According to r2SCAN+rVV10, ordered GeTe₀.₈₇₅Se₀.₁₂₅ [R3m] has a shear modulus of elasticity of 28 GPa and a Young's modulus E of 66 GPa.
According to r2SCAN, ZnCd₂PSCl [Cc] has a shear modulus of elasticity of 14 GPa and a Young's modulus E of 37 GPa.
According to r2SCAN, Sc₂O₂Te [I4/mmm] has a shear modulus of elasticity of 45 GPa and a Young's modulus E of 118 GPa.
According to r2SCAN, Mg2Ni3Pt [P63/mmc] has a shear modulus of elasticity of 59 GPa and a Young's modulus E of 155 GPa.
At the r2SCAN level, MnCa₂AsN [P4/mmm] shows a shear modulus of elasticity of 59 GPa and a Young's modulus E of 142 GPa.
According to r2SCAN, AgBiSe2 [Fd-3m] has a shear modulus of elasticity of 20 GPa and a Young's modulus E of 53 GPa.
According to r2SCAN, ordered Mg₀.₅Cd₀.₅S [P4̄m2] has a shear modulus of elasticity of 19 GPa and a Young's modulus E of 51 GPa.
According to r2SCAN, the magnesium titanium boride Mg₂TiB₄ [R3̄m] has a shear modulus of elasticity of 94 GPa and a Young's modulus E of 230 GPa.
At the r2SCAN level, Au8GeAs15 [P1] shows a shear modulus of elasticity of 23 GPa and a Young's modulus E of 59 GPa.
At the r2SCAN level, the barium scandium hafnium oxide Ba₄Sc₂Hf₂O₁₁ [P4/mmm] shows a shear modulus of elasticity of 80 GPa and a Young's modulus E of 202 GPa.
According to r2SCAN+rVV10, the barium bismuth arsenide Ba₃BiAs₃ [P2₁3] has a shear modulus of elasticity of 16 GPa and a Young's modulus E of 42 GPa.
At the r2SCAN level, Sc₂PS [R3̄m] shows a shear modulus of elasticity of 71 GPa and a Young's modulus E of 173 GPa.
At the r2SCAN level, the lithium niobium oxide Li₃Nb₄O₈ [P3̄m1] shows a shear modulus of elasticity of 65 GPa and a Young's modulus E of 163 GPa.
At the r2SCAN+rVV10 level, RaB₂O₄ [C2/m] shows a shear modulus of elasticity of 36 GPa and a Young's modulus E of 95 GPa.
According to r2SCAN, In₅OsB₆O₁₈ [P321] has a shear modulus of elasticity of 78 GPa and a Young's modulus E of 204 GPa.
At the r2SCAN level, the cobalt manganese nitride Co₂MnN₃ [Cc] shows a shear modulus of elasticity of 54 GPa and a Young's modulus E of 145 GPa.
According to r2SCAN, the calcium iridium nitride Ca₃IrN [Cmcm] has a shear modulus of elasticity of 34 GPa and a Young's modulus E of 86 GPa.
At the r2SCAN+rVV10 level, Sb11S18 [P1] shows a shear modulus of elasticity of 11 GPa and a Young's modulus E of 28 GPa.
According to r2SCAN, MgNbIrZn intermetallic [F4̄3m] has a shear modulus of elasticity of 65 GPa and a Young's modulus E of 174 GPa.
At the LDA level, ThNiRhAl2 [P4/nmm] shows a shear modulus of elasticity of 45 GPa and a Young's modulus E of 121 GPa.
According to r2SCAN+rVV10, BiNi5S4 [P4/mmm] has a shear modulus of elasticity of 51 GPa and a Young's modulus E of 134 GPa.
According to r2SCAN, the barium platinum zirconium sulfide Ba₃PtZrS₆ [C2/c] has a shear modulus of elasticity of 24 GPa and a Young's modulus E of 62 GPa.
At the r2SCAN level, the manganese germanide Mn₇Ge₄ [Cm] shows a shear modulus of elasticity of 42 GPa and a Young's modulus E of 105 GPa.
At the r2SCAN level, reidite (ZrSiO₄) [I4₁/a] shows a shear modulus of elasticity of 115 GPa and a Young's modulus E of 298 GPa. Experimentally, ZrSiO4 (I41/amd) has a shear modulus of 109.3 GPa (single crystal, 295 K, Voigt-Reuss-Hill average of measured adiabatic elastic constants). Experimentally, ZrSiO4 (zircon, I41/amd) has a Young's modulus of 226 GPa (ceramic, 293 K, sintered thin rods).
At the r2SCAN+rVV10 level, Al14As3P11 [P3] shows a shear modulus of elasticity of 48 GPa and a Young's modulus E of 122 GPa.
According to r2SCAN+rVV10, AlCuSi₂N₄ [I4̄] has a shear modulus of elasticity of 134 GPa and a Young's modulus E of 339 GPa.
According to r2SCAN, the yttrium protactinium arsenide YPaAs₂ [R3̄m] has a shear modulus of elasticity of 56 GPa and a Young's modulus E of 140 GPa.
At the r2SCAN+U level, LiBaCuF6 [P312] shows a shear modulus of elasticity of 22 GPa and a Young's modulus E of 59 GPa.
According to r2SCAN, LuNi [Pnma] has a shear modulus of elasticity of 31 GPa and a Young's modulus E of 85 GPa.
At the r2SCAN level, the lithium hafnium oxide Li₈HfO₆ [R3̄] shows a shear modulus of elasticity of 74 GPa and a Young's modulus E of 180 GPa.
According to r2SCAN+rVV10, the strontium calcium arsenide Sr₃Ca₂As₃ [P6₃/mcm] has a shear modulus of elasticity of 28 GPa and a Young's modulus E of 69 GPa.
At the r2SCAN+U level, the aluminum vanadium oxide Al₃VO₆ [R3̄] shows a shear modulus of elasticity of 137 GPa and a Young's modulus E of 346 GPa.